DFT-LDA gives HgAlO2 (R-3m) a density of states within about 0.2 eV of the Fermi level of 0.378 states/eV per atom and a mean Fermi velocity of 3.631 10⁵ m/s.

DFT-LDA predicts that monoclinic Co2Ni2SiGe3 (Pm) has a formation energy of -0.35 eV/atom.

GLLB-SC predicts that a two-dimensional structure of GeSb2STe3 (in-plane uniaxial ε = -3%, ⊥ shortest lattice translation) has a mean electron effective mass of 0.29 m_e.

PET-OMat-S (machine-learned potential) gives hexagonal Eu6ZnIn (P-6m2) an elastic constant C44 of 7.30 GPa.

r2SCAN+rVV10 predicts that SiC (P63/mmc) (at 8 GPa) has a lowest optical phonon at the zone centre (negative if imaginary) of 27.13 cm⁻¹.

DFT (PBE) predicts that orthorhombic Sb3O7F (Cmmm) (under biaxial strain of +2% in the (010) plane) has a longest distance from O to its first shell of neighbours of 2.129 Å and a strain normal to the (010) plane of -0.602 %.

DFT (PBE) predicts that orthorhombic KSrVO4 (Pnma) (under biaxial strain of -1.5% in the (100) plane) has a lattice constant a of 7.602 Å, a lattice constant b of 5.840 Å, a lattice constant c of 9.928 Å, a density of 3.642 g/cm³, a mean distance to the nearest neighbour of 1.968 Å and a shortest distance from Sr to its first shell of neighbours of 2.556 Å. Experiment gives KSrVO4 (Pnma) a = 7.4, b = 5.812, c = 9.961 Å (diffraction, on the paper's own axes).

PBE+D3(BJ) predicts that CdI2-type SnSe2 (+3% [1-100] uniaxial strain, lateral dimensions fixed) has an energy relative to the unstrained cell of 6.924 meV/atom and a uniaxial stress, positive in tension of 2.825 GPa.

MEAM (force field) gives hcp Ir (P63/mmc) (pressure: 20 GPa) a lowest optical phonon at the zone centre (negative if imaginary) of 153.4 cm⁻¹.

DFT (PBE) predicts that corundum-type In2O3 (R-3c) (under biaxial strain of -1% in the (0001) plane) has a volume of 13.1 Å³/atom. As measured, unstrained In2O3 (R-3c) has a volume of 12.61 Å³/atom (diffraction).

HSE06 hybrid DFT predicts that Sc2InAlO6 (R3) has a calculated band gap of 5.45 eV.

rev-vdW-DF2 gives orthorhombic AlB3N2As2 (Pmm2) (pressure: 6 GPa) a longest distance from B to its first shell of neighbours of 1.717 Å and a change in volume of -9.743 %.

DFT (PBE) predicts that AlN (pressure: 9 GPa) has a lattice constant a of 3.090 Å, a lattice constant c of 4.944 Å, a density of 3.329 g/cm³, a mean distance to the nearest neighbour of 1.877 Å, a shortest distance from Al to its first shell of neighbours of 1.877 Å and a longest distance from Al to its first shell of neighbours of 1.889 Å. In the lab, AlN (P63mc) at ambient pressure shows a = 3.112, c = 4.98 Å. In the lab, AlN (hexagonal, P63mc) at ambient pressure shows a density of 3.28 g/cm³.

r2SCAN+rVV10 predicts that rhombohedral ordered InTe0.5Se0.5 (R3m) has a volume of 32.7 Å³/atom.

DFT (PBE) gives orthorhombic AgCdVO4 (Pnma) (uniaxial [001] strain of -2.4%) a hole mass (harmonic mean over directions) of 1.968 m_e, an energy relative to the unstrained cell of 2.063 meV/atom and a uniaxial stress, positive in tension of -1.855 GPa.

PET-MAD-S 1.6 (machine-learned potential) predicts that orthorhombic ordered WSi1.5Ge0.5 (Amm2) (under biaxial strain of +0.8% in the (001) plane) has a volume of 13.9 Å³/atom.

r2SCAN meta-GGA predicts that trigonal In5GaN6 (P3m1) has a formation energy of -0.15 eV/atom.

revTPSS gives orthorhombic BaPbAsI (Pmm2) (remark: doubtful: it includes the strain energy of another functional's geometry) a formation energy of -0.68 eV/atom.

DFT (PBEsol) gives rhombohedral LiMoS2 (R-3m) a volume of 14.9 Å³/atom. Measurements on LiMoS2 (P-1) find a volume of 15.02 Å³/atom (diffraction).

DFT (PBE) gives rhombohedral Y4CdAs4S (R3m) (remark: without LO-TO splitting) a highest zone-center phonon frequency of 311 cm-1.

DFT (PBE) predicts that rhombohedral Lu3GaO6 (R3) has a calculated band gap of 3.96 eV.

PET-MAD-S 1.6 (machine-learned potential) predicts that rhombohedral AlRuN2 (R-3m) (remark: without LO-TO splitting) has a highest zone-center phonon frequency of 734 cm-1.

GW (G₀W₀@PBE) predicts that B1 AgBr has a calculated band gap of 1.84 eV. Measurements on it find a band gap of 2.5 eV (powder, UV-vis diffuse reflectance).

B3LYP predicts that GeTiO4 (P-4m2) (on the lattice of GeSnO4) has a calculated band gap of 3.35 eV.